TPSS gives tetragonal CoRuAg in I4mm, No. 107 (remark: doubtful: it includes the strain energy of another functional's geometry) a ΔEf of 0.38 eV per atom.
rVV10 gives WMoS4 in P-6m2 a cell volume per atom of 18.6 Å^3/atom.
TPSSh predicts that tetragonal Mg3BN3 in P4/mmm, No. 123 has a calculated direct gap Eg,dir of 1.124 eV.
LAK gives reidite (ZrSiO4) in I41/a (at 15 GPa) a calculated band gap of 4.96 eV. When ZrSiO4 (amorphous) at ambient pressure is measured, the band gap is 6.0 eV.
PBEsol gives tetragonal PdCu4 in I4/m, No. 87 (+2.25% uniaxial strain along [001]) (remark: without LO-TO splitting) an ω_max(Γ) of 232 cm⁻¹.
WC gives rhombohedral YNbP2 in R-3m, No. 166 a D(E) averaged from about 0.2 eV below to about 0.2 eV above EF of 0.392 states/eV per atom and an average Fermi velocity of 4.304 10⁵ m/s.
r2SCAN gives Ti3Pt3Pb2Si in P3m1 a ΔEf of -0.75 eV per atom.
PET-OMAD-S (machine-learned potential) gives orthorhombic Cd4Al in Immm, No. 71 (remark: without LO-TO splitting) an ω_max(Γ) of 177 cm⁻¹.
BEEF-vdW gives cubic Sc2AgIn in Fm-3m, No. 225 a cell volume per atom of 21.9 Å^3/atom.
SevenNet-0+D3(BJ) (machine-learned potential) predicts that tetragonal TaAs in I41md, No. 109 has a lowest optical phonon frequency at Γ (imaginary shown as negative) of 83.84 cm⁻¹.
mBJ gives NiC2N2Se2 in C2/m a net spin moment of 0.29 μB/atom.
HSE06 predicts that YGaSe2 in Pm (remark: doubtful: it includes the strain energy of another functional's geometry) has a ΔEf of -1.44 eV per atom.
r2SCAN gives rhombohedral FeScF6 in R-3, No. 148 (remark: doubtful: two programs disagree under PBEsol) a cell volume per atom of 14.0 Å^3/atom.
r2SCAN+SOC gives tetragonal MoAgZn2 in P4/mmm, No. 123 a calculated band gap of 0.00 eV.
rev-vdW-DF2 gives rutile SnO2 in P42/mnm, No. 136 a cell volume per atom of 12.4 Å^3/atom. In experiments on it, the volume is 11.91 Å³/atom (diffraction).
PET-MAD-S 1.6+D3(BJ) (machine-learned potential) predicts that cubic SrY2O4 in Fd-3m, No. 227 has a bulk modulus B of 113 GPa.
HSE06+D3 predicts that I2Br in C2 (+3% uniaxial strain along [010]) (remark: doubtful: it relaxed to a cell whose proportions differ from the given one's by over 8%; without LO-TO splitting) has an ω_max(Γ) of 178 cm⁻¹.
r2SCAN predicts that T′-La2CuO4 in I4/mmm (+1% biaxial strain in the (110) plane) has an εzz (z normal to the (110) plane) of -0.501 %.
BEEF-vdW gives tetragonal K2CdGeO4 in I-4, No. 82 a ΔEf of -1.66 eV per atom.
WC gives orthorhombic ZrRhNiCu in Pmmm, No. 47 (+4.5% uniaxial strain along [001], other dimensions held) a D(E) averaged from about 0.2 eV below to about 0.2 eV above EF of 0.239 states/eV per atom and an average Fermi velocity of 3.486 10⁵ m/s.
PET-OMAD-S (machine-learned potential) gives tetragonal Li2CdSiSe4 in I-42m, No. 121 an elastic tensor component C44 of 15.70 GPa, a νH of 0.322, a polycrystalline longitudinal sound velocity of 3.685 km/s, a transverse sound velocity vt of the polycrystalline aggregate of 1.887 km/s and a Debye temperature from elastic wave velocities of 220.0 K.
PBEsol predicts that trigonal Th2N2Se in P-3m1, No. 164 has a cell volume per atom of 19.7 Å^3/atom.
PBEsol predicts that rhombohedral LaZrAs2 in R-3m, No. 166 has a directionally averaged resistivity–mean free path product of 17.04 10⁻¹⁶ Ω m², a ρ0λ within the basal plane of 16.56 10⁻¹⁶ Ω m², a product of resistivity and electron mean free path along the c direction of 18.10 10⁻¹⁶ Ω m², a νH of 0.265, a polycrystalline longitudinal sound velocity of 5.033 km/s and a transverse sound velocity vt of the polycrystalline aggregate of 2.847 km/s.
Stillinger-Weber (force field) gives monoclinic CdHg5Se2Te4 in Cm, No. 8 (at 3 GPa) a cell volume per atom of 29.9 Å^3/atom.